{"compound": "Mg₄Pd₁₅Y", "space_group": "P4/mmm", "method": "r2SCAN meta-GGA", "net magnetic moment μ [μ_B/atom]": 0.00}
{"compound": "AgAsIn₂Se₂", "space_group": "Cm", "method": "r²SCAN+rVV10", "ρ [g/cm3]": 5.66, "E_compound − E_competing phases [meV per atom]": 23, "E_coh [eV atom⁻¹]": 3.26}
{"compound": "manganese(II) arsenate (Mn₃(AsO₄)₂)", "space_group": "P2₁/c", "method": "r²SCAN+U", "ρ [g/cm3]": 4.29, "E_compound − E_competing phases [meV per atom]": 10}
{"compound": "CaIn2C2", "space_group": "P-3m1", "method": "r2SCAN meta-GGA", "shear modulus [GPa]": 68.2, "elastic modulus [GPa]": 166}
{"compound": "quadruple perovskite Cr₄LaMn₃O₁₂", "method": "r²SCAN+U", "formation enthalpy [eV atom⁻¹]": -2.48}
{"compound": "magnesium aluminate spinel", "space_group": "Fd3̄m", "method": "r²SCAN+rVV10", "cell volume per atom [Å3/atom]": 9.4, "expt.": "volume = 9.42 Å³/atom (diffraction)"}
{"compound": "Cu₃LaNi₄O₁₂", "space_group": "Im3̄", "method": "r2SCAN meta-GGA", "computed energy gap [eV]": 0.00}
{"compound": "Ir₆La₄O₁₉", "space_group": "I23", "method": "r2SCAN meta-GGA", "cell volume per atom [Å3/atom]": 12.8}
{"compound": "Hf₃S₄", "space_group": "Cmmm", "method": "r2SCAN meta-GGA", "bulk modulus K [GPa]": 113}
{"compound": "ordered Ga₀.₅Al₀.₅Sb", "space_group": "P4̄m2", "method": "r2SCAN meta-GGA", "ρ [g/cm3]": 4.84, "E_compound − E_competing phases [meV per atom]": 3, "E_coh [eV atom⁻¹]": 3.13}
{"compound": "chalcopyrite lithium indium telluride", "method": "r²SCAN+rVV10", "energy of the α-NaFeO₂-type polymorph relative to this structure [meV per atom]": 86}
{"compound": "Ti3V2Ge3", "space_group": "P63/mcm", "method": "r2SCAN meta-GGA", "μ_0M (r2SCAN) [T]": 0.00}
{"compound": "MgMn₂S₄", "space_group": "I4₁/amd", "system": "(110) slab", "method": "r2SCAN meta-GGA", "remark": "may be polar", "E_surf [J/m2]": 0.60}
{"compound": "Co₃Mn₂Si", "space_group": "P6₃/mmc", "method": "r2SCAN meta-GGA", "formation enthalpy [eV atom⁻¹]": -0.27}
{"compound": "InOTi₃", "space_group": "Cmcm", "method": "r²SCAN+DMFT at 600 K with a fixed double counting", "relative DMFT spectral weight of the magnetic ions at the poorer gap edge (taken as 0 for no gap or a gap set by a wide band) [%]": 0.00}
{"compound": "MnNiSi₂", "space_group": "P2₁/m", "method": "r2SCAN meta-GGA", "net magnetic moment μ [μ_B/atom]": 0.00}
{"compound": "CoHfSi", "space_group": "Pnma", "system": "(210) slab", "method": "r2SCAN meta-GGA", "electron work function [eV]": 4.37}
{"compound": "N₂V₃", "space_group": "Pmn2₁", "method": "r2SCAN meta-GGA", "ρ [g/cm3]": 6.18, "E_compound − E_competing phases [meV per atom]": 79, "E_coh [eV atom⁻¹]": 5.84, "D(EF) [per eV per atom]": 0.50}
{"compound": "AlLa₂Te", "space_group": "Cmcm", "method": "r²SCAN+rVV10", "ρ [g/cm3]": 5.60, "E_compound − E_competing phases [meV per atom]": 36, "E_coh [eV atom⁻¹]": 4.80, "D(EF) [per eV per atom]": 0.54}
{"compound": "AlSiTe", "space_group": "R3̄m", "method": "HSE06 hybrid DFT", "computed energy gap [eV]": 1.49}
{"compound": "AlSc₂", "space_group": "P6₃/mmc", "method": "r2SCAN meta-GGA", "ρ [g/cm3]": 3.04, "E_compound − E_competing phases [meV per atom]": -19, "E_coh [eV atom⁻¹]": 4.25, "D(EF) [per eV per atom]": 0.90}
{"compound": "BaYAgSe3", "space_group": "Cmcm", "method": "the RPA on the volume (on r²SCAN's orbitals)", "V_RPA [Å3/atom]": 26.68, "expt.": "volume = 26.36 Å³/atom (diffraction)"}
{"compound": "zinc-blende AlAs", "space_group": "F-43m", "method": "DD-r²SCANH with spin-orbit coupling", "lowest direct band-to-band transition energy minus band gap in DD-r2SCANH [eV]": 0.93}
{"compound": "chloroform (CHCl₃)", "space_group": "Pnma", "method": "r²SCAN+rVV10", "formation enthalpy [eV atom⁻¹]": -0.35}
{"compound": "diopside (calcium magnesium metasilicate)", "space_group": "C2/c", "method": "derived from the RPA on formation and cohesion (on r²SCAN's orbitals)", "E_form(RPA) normalised by the number of O atoms [eV]": -5.41}
{"compound": "CF₅NS₂", "space_group": "P1̄", "method": "r²SCAN+rVV10", "net magnetic moment μ [μ_B/atom]": 0.00}
{"compound": "SrLu2O4", "space_group": "Pnma", "method": "r2SCAN meta-GGA", "formation enthalpy [eV atom⁻¹]": -3.63}
{"compound": "CuMo₃O₂₄Ra₈Y₄", "space_group": "I4/mmm", "method": "r²SCAN+U+rVV10", "cell volume per atom [Å3/atom]": 15.2}
{"compound": "perovskite sodium uranate(V)", "method": "r2SCAN meta-GGA", "ρ [g/cm3]": 7.29, "E_compound − E_competing phases [meV per atom]": -54, "E_coh [eV atom⁻¹]": 6.15, "expt.": "density = 7.2 g/cm³ (orthorhombic CaTiO3 type, X-ray density, X-ray powder diffraction)"}
{"compound": "zinc-blende ZnSe", "space_group": "F-43m", "method": "HSE06 hybrid DFT", "computed min. direct gap [eV]": 2.48, "expt.": "band gap = 2.6 eV (300 K)"}
{"compound": "gadolinium molybdate (Gd₂Mo₃O₁₂)", "space_group": "Pba2", "method": "r²SCAN+U", "formation enthalpy [eV atom⁻¹]": -2.59}
{"compound": "titanium oxyfluoride (TiOF₂)", "space_group": "P4/mmm", "method": "r2SCAN meta-GGA", "net magnetic moment μ [μ_B/atom]": 0.00}